First-principles data

With Meep, on r2SCAN, we obtain for PtTi3C2 (space group P63/mmc) a wire-grid extinction ratio at 365 nm of 32.3 dB and a wire-grid transmittance at 365 nm of 65 %.
With Eliashberg theory (on r2SCAN's linear response, with PBEsol's spin-orbit correction), we obtain for ReSc2Si2 (space group P4/mbm) a product of λ and the phonons' mean square energy in r2SCAN, with any correction for spin-orbit coupling of 273 meV² and a logarithmic mean energy of the phonons that couple in r2SCAN, with any correction for spin-orbit coupling of 19.5 meV.
Calculations on α-AlF3 (space group R-3c) with Boltzmann equation in r2SCAN yield a share of the lattice thermal conductivity that is tunnelling between modes at 300 K by the Boltzmann equation in r2SCAN of 2.56 %, a ratio of the best direction's lattice thermal conductivity to the worst's at 300 K by the Boltzmann equation in r2SCAN of 1.41, a lattice thermal conductivity in its worst direction at 300 K by the Boltzmann equation in r2SCAN of 18.22 W/(m K), a mean width of the phonons, as a share of their frequency, at 300 K by the Boltzmann equation in r2SCAN of 1.04 % and a mean lattice thermal conductivity in r2SCAN at 300 K of 20.7 W/(m K). In experiments on AlF3 (phase not stated), the thermal conductivity is 0.31 W/(m K) (cross-plane, 0.194-0.544 um film on sapphire).
With phonons alone in PBEsol, at 300 K, we obtain for Zr5Te4 (space group I4/m) a mean free path of electrons at 300 K of 4.0 nm.
With DFT (r2SCAN), we obtain for MnZrSi (space group Pnma) (remark: only rough, in a semimetal) a ratio of the second-greatest to the greatest of the three principal plasma energies of 0.80.
With DFT (r2SCAN), we obtain for Os5Sc2B4 (space group Pbam) a net moment of 0.0 μB/atom.
With hybrid DFT (HSE06), we obtain for orthorhombic VCrO4 (space group Cmcm) (remark: without scattering by spins) a lattice thermal conductivity along a at 300 K by the Boltzmann equation in HSE06 of 29.93 W/(m K), a lattice thermal conductivity along b at 300 K by the Boltzmann equation in HSE06 of 26.75 W/(m K), a lattice thermal conductivity along c at 300 K by the Boltzmann equation in HSE06 of 28.39 W/(m K), a mean lattice thermal conductivity with one isotope of each element at 300 K by the Boltzmann equation in HSE06 of 28.51 W/(m K) and a lattice thermal conductivity in its best direction at 300 K by the Boltzmann equation in HSE06 of 29.93 W/(m K).
With r2SCAN+U, we obtain for VCaO2(10-14) surface (space group R-3m) an ionization energy of 1.9 eV.
Calculations on PtSmSi (space group I41md) with DFT (r2SCAN) yield a volume of 21 Å³/atom.
With DFT (r2SCAN), we obtain for V4Sr4O11(010) surface (space group C2/m) a work function of 3.2 eV.
Calculations on PaAs (space group Fm-3m) with DFT (r2SCAN) yield a shear modulus of 64 GPa and a Young's modulus of 163 GPa.
Calculations on K2TeOF4 (space group C2/c) with r2SCAN+rVV10 yield an energy of formation of -2.5 eV/atom.
With DFT (r2SCAN), we obtain for 1:2 ordered perovskite Ta2ZnBa3O9 an energy of formation of -3.1 eV/atom.
Calculations on Pt4CaSi2 (space group P42/mnm) with DFT (r2SCAN) yield a density of 12.69 g/cm³, an energy above competing phases of 50 meV/atom, a cohesive energy of 5.80 eV/atom and a states at Fermi level of 0.43 per eV per atom.
With r2SCAN with the gap of HSE06, with independent particles, we obtain for ordered In0.5Al0.5N (space group Pmc21) a film's extinction coefficient k at 633 nm of 0.00 and a film's refractive index n at 633 nm of 2.35.
Calculations on Zn3LuN3 (space group P63/mmc) with DFT (r2SCAN) yield a volume of 12 Å³/atom.
Calculations on RbCO2N5 (space group Cc) with r2SCAN+rVV10 (remark: without LO-TO splitting) yield a top optical phonon of 1553 cm-1.
Calculations on ThOTe (space group P4/nmm) with DFT (r2SCAN) yield a volume of 24 Å³/atom. In the lab, it shows a volume of 21.27 Å³/atom (100 K, diffraction).
Calculations on TmP (space group Fm-3m) with anisotropic Eliashberg theory in r2SCAN yield a superconducting temperature by anisotropic Eliashberg theory in r2SCAN, with any correction for spin-orbit coupling of 0.0 K.
With Boltzmann equation in r2SCAN, we obtain for FeLa2LiO6 (space group R-3) (remark: without scattering by spins) a ratio of the best direction's lattice thermal conductivity to the worst's at 300 K by the Boltzmann equation in r2SCAN of 1.43, a lattice thermal conductivity in its worst direction at 300 K by the Boltzmann equation in r2SCAN of 2.00 W/(m K) and a mean lattice thermal conductivity in r2SCAN at 300 K of 2.29 W/(m K).
Calculations on Pt3Mo (space group Pmmn) with r2SCAN, from the Fermi surface yield a mean plasma frequency of 3.90 eV.
Calculations on ZnAg2SiTe2S2 (space group C2) with harmonic phonons in HSE06 (as a correction to r2SCAN's) yield a mean phonon frequency by HSE06 of 168 cm⁻¹, a zero-point energy by HSE06 of 31.3 meV per atom, a lowest phonon among the waves that double the cell (negative if imaginary) by HSE06 of 27 cm⁻¹ and a top of the phonon spectrum by HSE06 of 517 cm⁻¹.
With r2SCAN, quasi-harmonic to first order, we obtain for ordered Sr0.25Ca0.75O (space group Pm-3m) a mean linear thermal expansion at 300 K by r2SCAN of 13.11 10⁻⁶/K, a mean linear thermal expansion from 300 to 1000 K by r2SCAN of 14.3 10⁻⁶/K, a mean Grüneisen parameter at 300 K by r2SCAN of 1.73 and a thermal pressure coefficient at 300 K by r2SCAN of 4.18 MPa/K.
Calculations on the (101) surface of TaNb4Ge3 (space group I4/mcm) with DFT (r2SCAN) yield a surface energy of 1.9 J/m2.
Calculations on Al2TeS2 (space group I41md) with AMSET without the carriers' screening of phonons (r2SCAN's bands fitted to HSE06's, with spin-orbit coupling) yield a share of polar phonons in the pure crystal's scattering of holes at 900 K of 89 %, a ratio of the best axis's peak power factor with holes at 900 K by AMSET to the worst axis's at that doping of 2.0, a peak power factor with holes at 900 K by AMSET along the best axis of 3.3 μW/(cm K²), a conductivity with 10¹⁹ holes per cm³ at 900 K by AMSET of 1 S/cm and a mobility with 10¹⁹ holes per cm³ at 900 K by AMSET of 1 cm²/(V s).
With DFT (r2SCAN), we obtain for PbMgLu (space group I4/mmm) an energy of formation of -0.4 eV/atom.
With PBEsol, with the gap widened to HSE06's, we obtain for Sn3BaO4 (space group P-62c) (carriers: holes) an electronic permittivity with the gap widened to HSE06's of 5.4 and a static permittivity with the gap widened to HSE06's of 14.1.
Calculations on PtLi2O2 (space group Immm) (temperature: 300) with hybrid DFT (HSE06) yield a lattice thermal conductivity along c at 300 K by the Boltzmann equation in HSE06 of 9.69 W/(m K).
With DD-r2SCANH with spin-orbit coupling, we obtain for chalcopyrite CuGaS2 (space group I-42d) a calculated band gap of 2.2 eV. Experiment gives it a band gap of 2.4 eV (chalcopyrite, 300 K).
With r2SCAN+rVV10, we obtain for ScZnCsS3 (space group Cmcm) a density of 3.82 g/cm³, an energy above competing phases of -18 meV/atom and a cohesive energy of 4.35 eV/atom.
With DFT (r2SCAN), we obtain for Ca10P6O24Se (space group P-3) a bulk modulus of 89 GPa.
With DFT (r2SCAN), we obtain for ordered Zr0.75Ti0.25N (space group Cmmm) a volume of 11 Å³/atom.